First-principles data

crystal  space group  system  functional  remark  result  lab value
Ti$_{4}$W  No. 11  -  EAM (force field)  -  atomic volume 17.4 Å³ per atom  -
TiVWCo9  R3m  -  MS-B86bl  doubtful: it includes the strain energy of another functional's geometry  enthalpy of formation -0.16 eV atom⁻¹  -
RuPt$_{12}$Pd$_{3}$  No. 123  Ga-on-Pt substitution ($\mathrm{Ga_{Pt}}$) (site 3 of 5), on 1 of 24 sublattice sites  PBEsol  -  substitution energy -1.66 eV  -
Ruddlesden-Popper Rb$_{3}$Cd$_{2}$Cl$_{7}$  -  -  PBEsol  -  enthalpy of formation -1.60 eV atom⁻¹  -
MoSi$_{3}$C$_{4}$  No. 8  -  r2SCAN  -  electronic density of states near the Fermi level (within about 0.2 eV) 0.255 states/eV per atom  -
CaZnAl  No. 44  -  HSE06  -  electronic density of states near the Fermi level (within about 0.2 eV) 0.318 states/eV per atom  -
La$_{2}$Rh$_{2}$Pd$_{4}$B  No. 123  neutral vacant Rh site ($\mathrm{Va_{Rh}}$), 36-atom simulation cell, with respect to the elemental phases  PBEsol  doubtful  formation enthalpy 1.55 eV  -
Na2H4AlO4Cl  P4/nmm  neutral Cl vacancy, 48-atom cell, from the pure elements  PBEsol  -  formation enthalpy 4.24 eV  -
CsClF  I4/mmm  (110) surface, 9.0 Å film  vdW-DF2  -  ionization potential 6.13 eV  -
ZrAuGa  Pnma  Pb substituting for Ga, 1 in 8  BEEF-vdW  doubtful: it includes the strain energy of another functional's geometry  substitution energy 1.71 eV  -
Hf$_{6}$GaBi$_{2}$  No. 189  neutral O interstitial ($\mathrm{O_{i}}$), 27-atom simulation cell, with respect to the elemental phases  r2SCAN  doubtful  formation enthalpy -4.11 eV  -
Ca$_{4}$Sb$_{2}$N  No. 139  -  PBEsol  -  c$_{33}$ 99.01 GPa; c$_{44}$ 14.37 GPa; Hill-averaged Poisson ratio 0.287; polycrystalline longitudinal elastic wave velocity v$_{l}$ 4.628 km/s; polycrystalline transverse sound velocity 2.528 km/s; Debye temperature from elastic constants 285.9 K  -
Y$_{2}$Rh$_{2}$Zn(010) surface  No. 15  slab thickness = 10.6 Å  r2SCAN  -  work function 3.29 eV  -
TaCo$_{6}$Al  No. 187  neutral Al-on-Co antisite defect ($\mathrm{Al_{Co}}$) (site 2 of 2), 24-atom simulation cell, with respect to the elemental phases  HSE06  doubtful: it includes the strain energy of another functional's geometry  formation enthalpy -0.16 eV  -
V$_{3}$GaN  No. 63  -  PBEsol  -  electronic density of states near the Fermi level (within about 0.4 eV) 0.771 states/eV per atom  -
Ti$_{2}$PBi  No. 194  -  PET-MAD-S 1.6 (machine-learned potential)  -  min. optical phonon freq. at Γ (imag. as negative) 73.78 1/cm  -
Pd4Si  -  (101) film, about 9 Å thick  r2SCAN  -  work function 4.76 eV  -
CaB$_{2}$N$_{3}$H$_{13}$  No. 14  C-on-N substitution ($\mathrm{C_{N}}$) (site 3 of 3), on 1 of 12 sublattice sites  rVV10  -  substitution energy 2.82 eV  -
ThCr2Si2-type BaRu$_{2}$As$_{2}$  -  -  LDA (VWN)  -  electronic density of states near the Fermi level (within about 0.4 eV) 0.420 states/eV per atom  -
Pd$_{2}$Te  -  (001) thin film, roughly 12 Å in thickness, outermost Pd sites occupied by Ag  SCAN+rVV10  -  work function 4.03 eV  -
ilmenite-type CdSnO$_{3}$  -  Ru-on-Cd substitution ($\mathrm{Ru_{Cd}}$), on 1 of 8 sublattice sites  HSE06  doubtful: it includes the strain energy of another functional's geometry  substitution energy 2.44 eV  -
PdAu  No. 12  neutral O interstitial ($\mathrm{O_{i}}$), Pd-rich case, periodic cell with 36 atoms  r2SCAN+D3(BJ)-ATM  doubtful: it includes the strain energy of another functional's geometry  formation enthalpy 1.05 eV  -
CrSCl  P3m1  -  HSE06  -  maximum site-projected spin moment 3.014 μB  -
SrRuSn$_{3}$(100) surface  No. 107  slab thickness = 9.6 Å  PBEsol  -  γ$_{surf}$ 0.84 J/m2  -
ordered Mg$_{0.375}$Zn$_{0.625}$S  No. 156  As-on-S substitution ($\mathrm{As_{S}}$) (site 5 of 8), on 1 of 24 sublattice sites  r2SCAN  -  substitution energy 3.77 eV  -
CuSO$_{4}$(101) surface  No. 112  slab thickness = 11.8 Å  r2SCAN  doubtful: it includes the strain energy of another functional's geometry  γ$_{surf}$ 0.09 J/m2  -
ordered In$_{0.25}$Al$_{0.75}$P$_{0.5}$Sb$_{0.5}$  No. 160  -  GW (G0W0 from HSE06)  -  theoretical largest eigenvalue gap in the neighborhood of the Fermi level 1.435 eV; theoretical highest occupied to lowest unoccupied eigenvalue gap 1.435 eV  -
TiNb$_{3}$C$_{2}$P$_{2}$(11-20) surface  No. 156  slab thickness = 8.1 Å  v2-sregTM  -  work function 4.10 eV  -
Pu$_{2}$Ni$_{2}$Sn(100) surface  No. 127  slab thickness = 7.0 Å  HSE06  not the ground state  work function 3.01 eV  -
ZrRhAs(10-10) surface  No. 189  slab thickness = 17.2 Å  HSE06  -  theoretical bandgap energy 0.00 eV  -
SrAl$_{2}$O$_{4}$  No. 40  N-on-O substitution ($\mathrm{N_{O}}$) (site 1 of 3), 3.12% N-doped  r2SCAN+D3(BJ)  doubtful  theoretical largest eigenvalue gap in the neighborhood of the Fermi level 2.449 eV  undoped SrAl2O4 (P21): band gap = 6.5 eV
PtPd$_{12}$In$_{3}$  No. 123  Ag-on-In substitution ($\mathrm{Ag_{In}}$) (site 1 of 2), on 1 of 6 sublattice sites  r2SCAN  -  substitution energy 1.86 eV  -